{"formula": "PbMnI4", "sg": "R-3m", "case": "biaxially strained by +0.5% in the (0001) plane", "xc": "PBE+D3(BJ)", "strain normal to the (0001) plane [%]": -0.359}
{"formula": "SrAgOF", "sg": "P4/nmm", "case": "at 4 GPa", "xc": "HSE06@PBE", "calculated band gap [eV]": 1.7}
{"formula": "iron digermanide (FeGe2)", "sg": "P4/mmm", "xc": "r2SCAN meta-GGA", "calculated band gap [eV]": 0.0, "measured": "FeGe2 (I4/mcm): band gap 0 eV (metallic, no gap)"}
{"formula": "GeSb2Se4", "sg": "I-4m2", "xc": "DFT (PBEsol)", "lattice constant a [Å]": 5.649, "lattice constant c [Å]": 11.14, "density [g/cm³]": 5.903, "mean distance to the nearest neighbour [Å]": 2.790, "shortest distance from Sb to its first shell of neighbours [Å]": 2.825, "longest distance from Sb to its first shell of neighbours [Å]": 2.853}
{"formula": "InGaS2", "case": "nanosheet, strained +0.5% along both in-plane axes", "xc": "DFT (PBEsol)", "mean distance to the nearest neighbour [Å]": 2.438, "height between the outermost atoms [Å]": 4.906, "shortest distance from Ga to its first shell of neighbours [Å]": 2.387, "longest distance from Ga to its first shell of neighbours [Å]": 2.607}
{"formula": "hafnium dioxide (HfO2)", "sg": "P42/nmc", "case": "-1.2% axial strain in the [001] direction", "xc": "DFT (PBEsol)", "volume [Å³ per atom]": 11, "measured": "unstrained HfO2 (P21/c): volume 11.53 Å³/atom (diffraction)"}
{"formula": "SnZn3O4", "sg": "P3m1", "xc": "SCAN", "mean electron effective mass [electron masses]": 0.51}
{"formula": "MnAs2FeO6", "sg": "R3", "case": "constrained to the MnSb2FeO6 lattice", "xc": "PW91", "density of states within about 0.2 eV of the Fermi level [states/eV per atom]": 0.219, "spin polarisation near the Fermi level [%]": -100, "largest spin moment on one atom [μB]": 3.855}
{"formula": "strontium diazenide (SrN2)", "sg": "I4/mmm", "xc": "DFT (PBE)", "lattice constant a [Å]": 3.850, "lattice constant c [Å]": 6.302, "density [g/cm³]": 4.110, "mean distance to the nearest neighbour [Å]": 1.677, "measured": "a = 3.805, c = 6.296 Å (298 K, powder X-ray diffraction)"}
{"formula": "hexagonal La2O3", "sg": "P-3m1", "case": "+2% uniaxial strain along [0001]", "xc": "DFT (PBE)", "lattice constant a [Å]": 3.919, "lattice constant c [Å]": 6.306, "density [g/cm³]": 6.451, "mean distance to the nearest neighbour [Å]": 2.440, "shortest distance from La to its first shell of neighbours [Å]": 2.362, "longest distance from La to its first shell of neighbours [Å]": 2.752, "measured": "unstrained La2O3 (P-3m1): density 6.51 g/cm³ (approximate); unstrained La2O3 (hexagonal, P-3m1): a = 3.938, c = 6.136 Å"}
{"formula": "Co2Ti2NiCuAl6", "sg": "Pmm2", "xc": "DFT (PBEsol)", "density of states within about 0.4 eV of the Fermi level [states/eV per atom]": 0.689}
{"formula": "TaW2", "sg": "I4/mmm", "xc": "DFT (PBE)", "elastic Debye temperature [K]": 333.7}
{"formula": "MgZnO2", "sg": "P3m1", "case": "biaxially strained by +1.6% in the (0001) plane", "xc": "DFT (PBE)", "energy relative to the unstrained cell [meV/atom]": 3.739, "mean in-plane stress, positive in tension [GPa]": 3.017}
{"formula": "TiCu", "sg": "P3m1", "xc": "DFT (PBE)", "remark": "doubtful: it includes the strain energy of another functional's geometry", "formation energy [eV per atom]": 0.1, "measured": "TiCu (P4/nmm): formation enthalpy -22.25 kJ/mol (calorimetry)"}
{"formula": "AgIn", "sg": "C2/m", "case": "-3.6% biaxial strain in the (001) plane, other dimensions held", "xc": "DFT (PBEsol)", "remark": "without LO-TO splitting", "highest zone-center phonon frequency [cm⁻¹]": 182}
{"formula": "Nb2CSi", "sg": "Pmmn", "case": "under an applied pressure of 16 GPa", "xc": "PW91", "density of states within about 0.2 eV of the Fermi level [states/eV per atom]": 0.520}
{"formula": "TiWTa2", "sg": "C2/c", "xc": "DFT (PBE)", "remark": "doubtful: it includes the strain energy of another functional's geometry", "energy relative to the C2/m order with 44% unlike pairs [meV/atom]": -0.532}
{"formula": "BaPd5", "sg": "P6/mmm", "xc": "DFT (PBEsol)", "density of states within about 0.2 eV of the Fermi level [states/eV per atom]": 0.936, "shear modulus (Hill average) [GPa]": 49.47, "Young's modulus (Hill average) [GPa]": 130.8, "elastic constant C11 [GPa]": 165.7, "elastic constant C12 [GPa]": 86.15, "elastic constant C13 [GPa]": 96.63}
{"formula": "MgF2", "sg": "Pa-3", "xc": "DFT-LDA", "volume [Å³ per atom]": 10, "measured": "MgF2 (P42/mnm): volume 10.87 Å³/atom (diffraction)"}
{"formula": "α′-Ag3In", "sg": "Pm-3m", "case": "+3% uniaxial strain along [001]", "xc": "DFT (PBE)", "remark": "doubtful: the k-mesh, or the interpolation on it, may be too coarse", "energy relative to the unstrained cell [meV/atom]": -1.674, "uniaxial stress, positive in tension [GPa]": 0.051}
{"formula": "Cd2ZrTiO6", "sg": "R3", "xc": "DFT-LDA", "calculated smallest direct gap [eV]": 2.333}
{"formula": "CuPdCo4Pt2", "sg": "P2/m", "xc": "MACE-MPA-0 (machine-learned potential)", "volume [Å³ per atom]": 13}
{"formula": "ScCu3In2O6", "sg": "C2/m", "xc": "SevenNet-l3i5 (machine-learned potential)", "remark": "without LO-TO splitting", "highest zone-center phonon frequency [cm⁻¹]": 643}
{"formula": "Ba2PbSnF8", "sg": "P4mm", "xc": "PBE+D3(BJ)", "volume [Å³ per atom]": 18}